Computed values

Task: estimate the HSE06 result for hexagonal Bi$_2$Ge$_3$O$_9$ (P6$_3$/m, hexagonal).
Answer: volume per atom 15.4 Å³/atom
Experiment gives it a volume of 14.86 Å³/atom (diffraction).

Task: estimate the r2SCAN result for monoclinic RaSi$_2$O$_5$ (C2/c, monoclinic).
Answer: bulk modulus B$_0$ 55 GPa

Task: estimate the r2SCAN+rVV10 result for tetragonal CaLa$_2$Te$_4$ (I$\bar{4}$2d, tetragonal).
Answer: volume per atom 32.0 Å³/atom

Task: estimate the HSE06 with spin-orbit coupling where it matters, averaged at 300 K, over all directions result for wurtzite-derived orthorhombic ZnSnN$_2$ (Pna2$_1$, orthorhombic) (carriers: holes).
Answer: avg. m$_h$* at the HSE06 level 1.37 mₑ

Task: estimate the r2SCAN result for tetragonal NaMgSb (P4/nmm, tetragonal).
Answer: formation enthalpy -0.66 eV atom⁻¹

Task: estimate the r2SCAN, from the optical spectrum result for rhombohedral Ti$_5$Au$_2$C$_3$ (R$\bar{3}$m, rhombohedral).
Answer: ħω_p (Drude) 3.09 eV

Task: estimate the Boltzmann equation in r2SCAN result for rhombohedral ZnGa$_4$As$_4$S (R3m, rhombohedral).
Answer: relative coherence contribution to the lattice thermal conductivity at 300 K (BTE, r2SCAN) 0.87 %, κ$_L$ anisotropy (max/min) at 300 K from the r²SCAN phonon BTE 1.30, r2SCAN BTE phonon thermal conductivity κ$_{ph}$ in the direction of poorest heat conduction at 300 K 17.10 W/mK, mean ratio of phonon line width to phonon frequency at 300 K (DFT-BTE, r2SCAN) 1.03 %, r2SCAN BTE lattice thermal conductivity at 300 K, averaged over x, y and z 20.56 W/mK and direction-averaged κ$_L$ (r2SCAN, 300 K, 20 nm grains) 4.08 W/mK

Q: What does r2SCAN+rVV10 give for Na2Sr3P4 (P21/c)?
A: The net magnetic moment μ is 0.00 μ_B/atom.

Task: estimate the r2SCAN result for BeHgGe2P4 (I-4).
Answer: net magnetic moment μ 0.00 μ_B/atom

Task: estimate the r2SCAN+rVV10 result for HgGeSe (Cmme).
Answer: ratio of the two largest principal plasma energies (smaller/larger) 0.84, fraction of incident solar radiation absorbed by a flat surface 43 %, daylight transmittance at a film thickness of 10 nm 13 %, localised surface plasmon Q factor (−ε$_1$/ε$_2$) for 633 nm light 0.01, reflectance at 633 nm 58 % and 633 nm reflectivity contrast between light polarizations 40 points

Q: What does r2SCAN+U give for monoclinic Na$_4$NiSb$_2$O$_8$ (P2$_1$/c, monoclinic)?
A: The bulk modulus B$_0$ is 31 GPa.

Q: What does r2SCAN, with independent particles give for tetragonal Pt$_2$CuAl (P4/mmm, tetragonal)?
A: The film extinction coefficient at 365 nm is 2.64 and the film refractive index at 365 nm is 2.05.

Q: What does r2SCAN give for the (21$\bar{3}$0) hexagonal IrAl$_3$ surface (P6$_3$/mmc, hexagonal)?
A: The WF is 4.44 eV.

Task: estimate the r2SCAN result for tetragonal CaCoRhSi$_2$ (I$\bar{4}$m2, tetragonal) (spin-orbit: if heavy).
Answer: 300 K resistivity of 8-nm-wide square nanowires from r2SCAN, corrected for spin-orbit interaction where applicable 22.2 μΩ-cm

Q: What does r2SCAN give for orthorhombic Hf$_3$AsN (Cmcm, orthorhombic)?
A: The volumetric mass density is 12.97 g cm⁻³, the formation energy with respect to competing phases is -18 meV per atom, the cohesive energy is 6.68 eV atom⁻¹ and the Fermi-level density of states is 0.28 per eV per atom.

Task: estimate the r2SCAN result for monoclinic AgV$_3$O$_8$ (P2$_1$/m, monoclinic).
Answer: rigidity modulus 29 GPa and Young's modulus (Y) 75 GPa